Simulation summary

crystal  symmetry  system  theory  remark  result  experimental value
tetragonal Ti2Si2TeSe  P4mm, #99  -  DFT (PBEsol)  -  B_0 83 GPa  -
ScAt3  Cmcm  -  r2SCAN+D3(BJ)-ATM  -  calculated energy band gap 1.52 eV  -
orthorhombic osmium diboride  Pmmn, #59  -  HSEsol  -  density of states within about 0.2 eV of the Fermi energy 0.131 states/eV per atom  -
rhombohedral Cd2SrTeO6  R-3, #148  -  GW (G0W0@HSE06)  -  calculated energy band gap 3.90 eV  -
tetragonal AlFeMn2  P4/mmm, #123  -  DFT (PBEsol)  -  average volume per atom 11.6 Å3/atom  -
LiBa2NbO6  Fm-3m  -  SOGGA  -  average volume per atom 13.4 Å3/atom  -
rhombohedral Pb2Cd2S3Te  R3m, #160  -  DFT (PBEsol)  without LO-TO splitting  ω_max(Γ) 276 cm^-1  -
rhombohedral GaIn3P3Sb  R3m, #160  +3% uniaxial strain along [1-100], other dimensions held  HSE06 hybrid DFT  -  calculated E_g^dir 0.494 eV; E(ε) − E(0) 8.577 meV/atom; uniaxial stress (+ tensile, − compressive) 3.393 GPa  -
tetragonal GaInNa2Se4  I-4, #82  -  DFT (PBEsol)  -  wavenumber of the lowest-lying optical phonon at the Brillouin zone centre (negative if imaginary) 47.85 cm^-1; orientationally averaged electronic relative permittivity ε_r,∞ 5.548; static refractive index n(0) averaged over directions 2.356; birefringence (n_e − n_o) 0.030  -
tetragonal Au5ZrSb  P4/mmm, #123  on the lattice of ZrPt5Sb  r2SCAN meta-GGA  -  phonon-induced electrical resistivity parallel to the basal plane at room temperature 17.84 μΩ·cm; phonon-limited resistivity along the c axis at room temperature 30.57 μΩ·cm; λ 0.453; mean free path l_e of conduction electrons at room temperature 6.742 nm  -
monoclinic SbS2  C2/m, #12  -1% biaxial strain in the (001) plane  r2SCAN+D3(BJ)  -  wavenumber of the lowest-lying optical phonon at the Brillouin zone centre (negative if imaginary) 50.68 cm^-1  -
monoclinic Bi2AgPO6  P2/m, #10  -  HSE06 hybrid DFT  -  calculated energy band gap 1.20 eV  -
rhombohedral ordered Ge0.625Si0.375  R3m, #160  -1.2% uniaxial strain along [11-20]  HSE06 hybrid DFT  -  wavenumber of the lowest-lying optical phonon at the Brillouin zone centre (negative if imaginary) 62.80 cm^-1  -
orthorhombic NiRbCsO2  Cmcm, #63  -  HSE06 hybrid DFT  -  net magnetic moment μ 0.40 μB/atom  -
rhombohedral CSi3  R-3m, #166  -  DFT (PBEsol)  without LO-TO splitting  ω_max(Γ) 718 cm^-1  -
cubic ordered Cd0.75Zn0.25O  P-43m, #215  -  r2SCAN+D3(BJ)-ATM  -  calculated energy band gap 0.20 eV  Cd0.75Zn0.25O (alloy, Fm-3m): optical gap = 2.8 eV
monoclinic BiMg2Sr4AsSb2  Pm, #6  -  DFT (PBEsol)  -  average distance from the Sr site to its first coordination shell 3.524 Å  -
GaAl5PAs5  P3m1  +2.4% biaxial strain in the (0001) plane, other dimensions held  SCAN  -  E(ε) − E(0) 15.17 meV/atom; ⟨σ_∥⟩ (tension positive) 4.264 GPa  -
4H-tin disulfide  P63mc, #186  -  r2SCAN+D3(BJ)-ATM  -  calculated E_g^dir 1.905 eV  SnS2 (CdI2 type, P-3m1): smallest direct gap = 2.88 eV (single crystal, forbidden direct transitions, optical absorption)
tetragonal Cs2TeBr6 (cesium tellurium bromide)  I4/mmm, #139  -  PET-OMat-S (machine-learned potential)  -  average volume per atom 40.7 Å3/atom  Cs2TeBr6 (Fm-3m): volume = 35.85 Å³/atom (diffraction)
TaPtGa  F-43m  -  vdW-DF3-opt1  -  calculated E_g^dir 0.948 eV  -
hexagonal CuMo2C  P63/mmc, #194  -  SevenNet-l3i5 (machine-learned potential)  -  B_0 193 GPa  -
TiAl3-type Pd3In  I4/mmm  +1% biaxial strain in the (110) plane  r2SCAN meta-GGA  without LO-TO splitting  ω_max(Γ) 194 cm^-1  -
Nb2PdPt5  C222  -  r2SCAN meta-GGA  -  average volume per atom 15.6 Å3/atom  -